ordered Ba0.5Sr0.5In3 [Fm-3m, No. 225] by PET-MAD-S 1.6 (machine-learned potential) -> isotropic aggregate V_P 3.038 km/s, transverse sound velocity v_t of the polycrystalline aggregate 1.770 km/s, Debye temperature derived from elastic moduli 189.1 K
Mn2SbBi [P-6m2] by PBE -> net spin moment 1.7 μB per atom
WRu2Al [P4/mmm, No. 123] by SevenNet-l3i5 (machine-learned potential) (remark: doubtful: it relaxed to a cell whose proportions differ from the given one's by over 8%) -> elastic stiffness constant C44 73.71 GPa, VRH Poisson's ratio 0.388
HfZrO4 [P-4m2], +4.5% biaxial strain in the (001) plane by revPBE -> calculated E_g^dir 3.594 eV
NbWSSe3 [P3m1, No. 156] by r2SCAN -> density of electronic states g(E) within roughly 0.2 eV on either side of the Fermi level 0.433 states/eV per atom
InVTe3 [P3m1, No. 156], biaxial ε_∥ = +2%, (0001) plane by PBE+D3(BJ) -> unit cell dimension a 4.192 angstrom, lattice parameter c 9.905 angstrom, D_calc 6.042 g/cc, avg. NN distance r_NN 2.779 angstrom, minimum first-shell coordination distance d_min of Te 2.767 angstrom, first-shell Te bond distance (max.) 2.811 angstrom
4H-Ge [P63/mmc], +1% biaxial strain in the (0001) plane by PET-OMAD-S (machine-learned potential) -> lowest optical phonon frequency at Γ (imaginary shown as negative) 47.66 cm^-1
CaZnO2 [R-3m] by MACE-MPA-0 (machine-learned potential) -> volume per atom 12 A^3/atom
rhombohedral Bi [R-3m, No. 166], biaxial ε_∥ = -1%, (0001) plane by rSCAN -> density of electronic states g(E) within roughly 0.2 eV on either side of the Fermi level 0.086 states/eV per atom, energy relative to the unstrained structure 1.611 meV per atom, mean biaxial stress (tension positive) -0.667 GPa
BiSbSe2Te [R3m, No. 160] by SevenNet-l3i5+D3(BJ) (machine-learned potential) (remark: without LO-TO splitting) -> maximum zone-center phonon frequency (no LO-TO splitting) 180 cm^-1; vs experiment: highest zone-centre phonon 186.6 cm⁻¹ (5 K, polarised Raman scattering)
rock-salt HfC [Fm-3m, No. 225], uniaxial [001] strain of -1% by PBE -> D_calc 12.69 g/cc, avg. NN distance r_NN 2.300 angstrom, minimum first-shell coordination distance d_min of Hf 2.300 angstrom, first-shell Hf bond distance (max.) 2.328 angstrom, mean ε_trans 0.173 %; vs experiment: unstrained HfC (rocksalt, Fm-3m): density 12.3 g/cm³ (298 K)
ordered CdSe0.25S0.25Te0.5 [P2/m, No. 10] by PBEsol -> density of states at the Fermi energy 0.266 states/eV per atom, G_H 26.37 GPa, Young's modulus (Voigt–Reuss–Hill average) 69.67 GPa, VRH Poisson's ratio 0.321, isotropic aggregate V_P 3.759 km/s, transverse sound velocity v_t of the polycrystalline aggregate 1.931 km/s